Computed values

1. monoclinic YSc4In3N8 (Pm), ε_biax = -1% in the (001) plane: MACE-MPA-0 (machine-learned potential) average volume per atom 12.2 Å³ per atom
2. tetragonal In2YAlN4 (I-42m): PET-MAD-S 1.6 (machine-learned potential) average volume per atom 14.7 Å³ per atom
3. hexagonal CdAl2SnO6 (P-6m2): SevenNet-l3i5 (machine-learned potential) average volume per atom 12.7 Å³ per atom
4. Sn3Ge5 (P3m1), +1% biaxial strain in the (0001) plane: PBE average volume per atom 29.2 Å³ per atom
5. rhombohedral Sc2InAlO6 (R3): RPBE average volume per atom 11.7 Å³ per atom
6. rock-salt GeS (Fm-3m), at 7.5 GPa: PBEsol average volume per atom 17.4 Å³ per atom; vs experimental value: GeS (Pnma) at ambient pressure: volume = 20.48 Å³/atom (diffraction)
7. trigonal CdZnO2 (P3m1): AM05 average volume per atom 14.0 Å³ per atom
8. rhombohedral Ta4OsFe2Ir (R-3m): PET-OMat-S (machine-learned potential) average volume per atom 15.6 Å³ per atom
9. trigonal Ag3In (P-3m1), ε_biax = +2.4% in the (0001) plane: PET-OMat-S (machine-learned potential) average volume per atom 20.0 Å³ per atom; vs experimental value: unstrained Ag3In (Pm-3m): volume = 17.79 Å³/atom (diffraction)
10. orthorhombic NaLiCo2O4 (Pmm2): PET-OMAD-S (machine-learned potential) average volume per atom 9.5 Å³ per atom
11. Pb3ZrTi2O9 (P-3m1): vdW-DF-cx average volume per atom 12.9 Å³ per atom
12. tetragonal TiSe2 (P42/nmc): GFN1-xTB (tight binding) (remark: doubtful) average volume per atom 19.5 Å³ per atom; vs experimental value: TiSe2 (P-3m1): volume = 21.80 Å³/atom (diffraction)
13. orthorhombic Li2H2AsCl (Pmm2): PET-OMat-S (machine-learned potential) average volume per atom 16.5 Å³ per atom
14. SnSiC2 (R3m): PBE average volume per atom 13.4 Å³ per atom
15. In2GaAlN4 (Cm), +2.25% uniaxial strain along [100]: PET-OMAD-S (machine-learned potential) average volume per atom 13.2 Å³ per atom
16. trigonal HgZn3S3Se (P3m1): PET-OMat-S+D3(BJ) (machine-learned potential) average volume per atom 21.8 Å³ per atom